ZrSn₂S₃Se₃ (space group P3m1), +0.75% [112̄0] uniaxial strain by HSE06+D3(BJ) → calculated minimum direct band gap 1.881 eV, E(ε) − E(0) 0.487 meV atom⁻¹, uniaxial stress (tension positive) 0.899 GPa
HfSn₃O₈ (space group Pmmm) by hybrid DFT (HSE06) → calculated minimum direct band gap 3.433 eV
Cs₂HgGeS₄ (space group C2) by PET-OMat-S (machine-learned potential) (remark: without LO-TO splitting) → top zone-centre optical mode 385 1/cm
Ta₂W₂Co (space group I4/mmm) by PET-OMat-S (machine-learned potential) (remark: not the ground state) → formation energy from the elements -0.08 eV/atom
CdMgSSe (space group R3m) by MACE-MPA-0 (machine-learned potential) → lowest zone-center optical phonon frequency (negative if imaginary) 28.87 1/cm
CaSnP₂O₈ (space group C2/m) by DFT (r2SCAN) → conduction-band effective mass 0.66 m_e
In₂BiSbO₈ (space group Immm) by hybrid DFT (HSE06) → conduction-band effective mass 0.19 m_e
Ca2Pt5AuAl4 (space group Cmmm), +1.5% uniaxial strain along [001] by DFT (PBEsol) → longest Au bond length in the first coordination shell 2.777 Å, average lateral strain -0.462 %
Mg4Zn2S3Se3 (space group P3m1) by MACE-MPA-0 (machine-learned potential) → incompressibility 53 GPa
PdNiSi₂ (space group Pmc2₁) by hybrid DFT (HSE06) → calculated bandgap energy 0.00 eV
PTaO4 (space group Cm) by hybrid DFT (HSE06) → volume per atom 13.5 Å3/atom
AlGa3P3Sb (space group P3m1) by DFT (PBEsol) → volume per atom 22.1 Å3/atom
B3 BeTe, +2.4% (110) biaxial strain by r2SCAN+D3(BJ) → E(ε) − E(0) 10.19 meV atom⁻¹, average in-plane stress (σxx + σyy)/2 (tensile > 0) 3.219 GPa
CuAlGaS₃Br (space group Cm), [001], [010] shear strain component = +3% by r2SCAN+D3(BJ) → calculated minimum direct band gap 1.521 eV
AgZn₂GaSe₄ (space group I4̄2m), -1.2% [110] uniaxial strain by hybrid DFT (HSE06) → unit-cell edge length a 5.817 Å, unit-cell edge length c 11.35 Å, density 5.400 g cm⁻³, avg. NN distance rNN 2.458 Å, minimum first-shell distance around Zn 2.475 Å, longest Zn bond length in the first coordination shell 2.482 Å; vs observed: unstrained AgZn2GaSe4 (I-42m): a = 5.724, c = 11.337 Å (polycrystal, powder X-ray diffraction)
Ti₄Si₃C (space group Pm3̄m) by RPA@r2SCAN (remark: doubtful: the cell and its end members may not have kept one structure) → mixing energy relative to TiC and TiSi in the Fm3̄m structure 295.2 meV atom⁻¹